NiCo2RuSi8 (space group P2/m, no. 10), biaxially strained by -1.2% in the (100) plane / SevenNet-l3i5 (machine-learned potential) / mean atomic volume: 13 Å³/atom
PdFeMn (space group I4mm, no. 107) / MACE-MPA-0 (machine-learned potential) (remark: doubtful: it relaxed to a cell whose proportions differ from the given one's by over 8%) / mean atomic volume: 14 Å³/atom
W4S7Se (space group P3m1, no. 156), biaxially strained by +0.8% in the (0001) plane / PBE+D3(BJ) / mean atomic volume: 18 Å³/atom
AlB5P6 (space group Amm2, no. 38) / GFN1-xTB (tight binding) / mean atomic volume: 18 Å³/atom
stannite Cu2MnSnS4 (space group I-42m) / GGA-PBE / mean atomic volume: 21 Å³/atom
Ga4B2N3P3 (space group P3m1, no. 156) / rev-vdW-DF2 / mean atomic volume: 13 Å³/atom
SiGe (space group P3m1, no. 156), 2 GPa / PET-MAD-S 1.6 (machine-learned potential) / mean atomic volume: 21 Å³/atom
CrMgO4 (space group Cmcm, no. 63) / PET-OMAD-S (machine-learned potential) / mean atomic volume: 12 Å³/atom [experiment: volume 11.78 Å³/atom (diffraction)]
HfTiGe2Si2 (space group C2), +0.8% uniaxial strain along [001] / GGA-PBE / mean atomic volume: 16 Å³/atom
MgCu3PdV3 (space group P4mm, no. 99) / PET-MAD-S 1.6 (machine-learned potential) / mean atomic volume: 14 Å³/atom
Rh3Ru7 (space group P3m1, no. 156) / PET-MAD-S 1.6 (machine-learned potential) / mean atomic volume: 14 Å³/atom
FeLi2S3 (space group C2/m, no. 12) / GGA-PBEsol / mean atomic volume: 15 Å³/atom
AsBiSe2Te (space group R3m) / PBE+D3(BJ) / mean atomic volume: 27 Å³/atom
Ba2FeNbO6 (space group P4/mmm), -1.5% biaxial strain in the (001) plane / PET-OMat-S (machine-learned potential) (remark: not the ground state) / mean atomic volume: 14 Å³/atom
ZnMgO2 (space group R3m, no. 160), 4 GPa / GGA-PBEsol / mean atomic volume: 12 Å³/atom
AlGaAu2S4 (space group I-4, no. 82), 4.5 GPa / GGA-PBE / mean atomic volume: 20 Å³/atom